Simulation summary

When ordered In₀.₅Ga₀.₅Sb in No. 156 is calculated with PET-MAD-S 1.6+D3(BJ) (machine-learned potential), the formation energy is -0.18 eV per atom.
When ordered Ba₀.₅Sr₀.₅NbO₃ in No. 123 is calculated with DFT (r2SCAN), the density of states within about 0.4 eV of the Fermi level is 0.255 states/eV per atom.
We ran PET-OMat-S (machine-learned potential) on a Co substitutional on Ni in PtNiSi₂ in No. 31 (substitution level 1/8) and found that its substitution energy is -0.19 eV.
We ran MACE-MPA-0 (machine-learned potential) on P substituting for Se in β-AuSe in C2/m (1 in 18) (remark: doubtful: it includes the strain energy of another functional's geometry) and found that its substitution energy is 1.02 eV.
We ran r2SCAN+SOC on the neutral Ge vacancy in W₂MoGe₂Si₄ in No. 42 (supercell size: 27 atoms, reference: pure elements) (remark: doubtful: it includes the strain energy of another functional's geometry) and found that its formation energy is 1.58 eV.
We ran DFT (LDA) on a sheet of HfSnS₂Se₂ and found that its density of states within about 0.4 eV of the Fermi level is 0.322 states/eV per atom.
We ran MACE-MPA-0 (machine-learned potential) on CaPbHf₂O₆ in No. 25 and found that its formation energy is -3.09 eV per atom.
We ran DFT-PBEsol on β-FeB and found that its net magnetic moment is 0.56 μB per atom. Experiment gives it a net moment of 0.55 μB/atom (from magnetic isotherms, on a polycrystal).
When NbWIr₂O₈ in No. 65 is calculated with DFT-PBEsol, the lattice constant a is 6.537 Å, the lattice constant b is 6.651 Å and the lattice constant c is 6.124 Å.
We ran SCAN on a Se substitutional on I in KIF₄ in No. 69 (substitution level 1/4) and found that its net spin moment of the cell is 1 μB and its largest spin moment on one atom is 0.525 μB.
We ran DFT-PBEsol on a (010) slab of brookite TiO₂ in No. 61 (4.6 Å thick film) and found that its electron affinity is 4.75 eV. In experiments on TiO2 (rutile, P42/mnm), the electron affinity is 4 eV.
We ran DFT (r2SCAN) on a (001) slab of Sn in No. 64 (6.5 Å thick film) (remark: doubtful: it includes the strain energy of another functional's geometry) and found that its surface energy is 0.27 J/m². In experiments on Sn (I41/amd), the mean surface energy is 0.685 J/m² (solid-vapour, at the melting point).
We ran HSE06@PBE on a (010) slab of MgCd₂SeTe₂ in No. 8 (6.7 Å thick film) and found that its calculated smallest direct gap is 2.570 eV.
We ran DFT-PBE on a neutral H interstitial in scheelite-type LuVO₄ in No. 88 (supercell size: 24 atoms) and found that its net spin moment of the cell is 0.999 μB and its largest spin moment on one atom is 0.864 μB.
We ran MACE-MPA-0 (machine-learned potential) on the neutral Ge vacancy in cubic GeTe in No. 225 (in the germanium-rich limit, using a cell of 32 atoms) and found that its formation energy is 0.20 eV.
We ran DFT-PBE on a Zn substitutional on Al (site 2 of 2) in Li₉Al₄ in No. 2 (substitution level 1/8) and found that its density of states within about 0.4 eV of the Fermi level is 0.292 states/eV per atom.